DFT results

DFT (PBEsol) gives orthorhombic CoNiB in Ima2 a total magnetic moment per atom of 0.1 μB/atom.
SevenNet-l3i5 (machine-learned potential) predicts that Ti substituting for Zr in HfZrSi2S2 in P4mm (1 in 4) has a substitution energy of 0.7 eV.
DFT (PBEsol) predicts that the neutral point defect V_Ca in rock-salt calcium monosulfide (32-atom host supercell) has a mean outward NN displacement Δr around the defect of 0.075 angstrom and a largest displacement of a host atom of 0.075 angstrom.
DFT-LDA gives Ti5C2N3 in I4/mmm an average DOS within approximately ±0.4 eV of the Fermi level of 0.346 states/eV per atom.
revPBE+D3(BJ) gives MgZnCd4O6 in C2 (remark: doubtful: it includes the strain energy of another functional's geometry) a mixing energy relative to MgZn5O6 and MgCd5O6 in the C2 structure of 6.578 meV atom⁻¹.
r2SCAN+D3(BJ) predicts that W2SSe3 in C2/m has a calculated direct band gap of 1.534 eV.
DFT (PBEsol) predicts that orthorhombic Hf2TiSiO8 in Imm2 has a hole effective mass mh* harmonically averaged over directions of 1.768 m₀.
DFT (PBE) predicts that tetragonal Tl2CdSnTe4 in I-42m has an enthalpy of formation of -0.3 eV atom⁻¹.
DFT (PBEsol) predicts that the point defect Sb_Te in trigonal Cd3Se2Te in P3m1 (1 out of 4) (remark: doubtful: the moment doesn't fit the electron count, so bands are partly filled on this k-mesh) has a total spin magnetic moment of the cell of 0.663 μ_B and a largest local magnetic moment (spin contribution) of 0.138 μ_B.
r2SCAN meta-GGA gives the trigonal ordered In0.5Ga0.5P0.5Sb0.5 (11-20) surface in P3m1 (8.4 Å thick film) (remark: doubtful: it includes the strain energy of another functional's geometry) a surface energy σ of 0.2 J/m2.
PET-OMat-S (machine-learned potential) predicts that monoclinic FePd2Ni4 in C2/m has a lowest zone-center optical phonon frequency (negative if imaginary) of 107.2 cm⁻¹.
PBE+D3(BJ) gives the point defect Ga_W (site 2 of 2) in orthorhombic NbW2MoSe8 in Pmm2 (1 out of 4) a substitution energy of 2.9 eV.
PW91 gives tetragonal tungsten silicide in I4/mmm an average DOS within approximately ±0.4 eV of the Fermi level of 0.138 states/eV per atom.
HSE06@PBE gives monoclinic ordered In0.5Ga0.5Se in Cm a calculated direct band gap of 1.098 eV.
DFT (PBE) gives a two-dimensional crystal of ordered HfSe0.75S1.25 an IP of 5.8 eV.
rev-vdW-DF2 predicts that a sheet of α-GeSe in Pnma (3 layers) has an electron affinity of 3.8 eV. Measurements on GeSe (Pnma) find an electron affinity of 4.27 eV (ionisation energy less the band gap).
PBE+D3 predicts that a neutral N interstitial in In3NAsSb in P3m1 (24-atom cell) has an average DOS within approximately ±0.4 eV of the Fermi level of 0.255 states/eV per atom.
DFT-LDA predicts that the monoclinic Be3Cu (001) surface in C2/m (19.3 Å thick film) has an average DOS within approximately ±0.2 eV of the Fermi level of 0.153 states/eV per atom.
DFT (PBE) predicts that N substituting for O (next to 1 W) in WO3 in P-421m (4.17% N) has a total spin magnetic moment of the cell of 1 μ_B and a largest local magnetic moment (spin contribution) of 0.417 μ_B.
DFT-LDA gives rhombohedral ScGaAlInO6 in R3 a volume per atom of 10 Å³ per atom.
BLYP gives the rhombohedral GeBiTe2 (11-20) surface in R-3m (4.1 Å thick film) a work function of 3.7 eV.
HSE06@PBE gives the monoclinic Ga2AsN (010) surface in Cm (5.3 Å thick film) an IP of 5.9 eV.
DFT (PBEsol) gives O substituting for N (site 4 of 4) in Ge2HfN4 in Cc (1 in 16) a substitution energy of -1.1 eV.
DFT (PBEsol) gives a (010) slab of monoclinic ZrS2 (zirconium disulphide) in P21/c (12.7 Å thick film) an IP of 4.1 eV. In the lab, ZrS2 (P-3m1) shows an ionisation energy of 6.9 eV (single crystal, (001) face, photoemission threshold).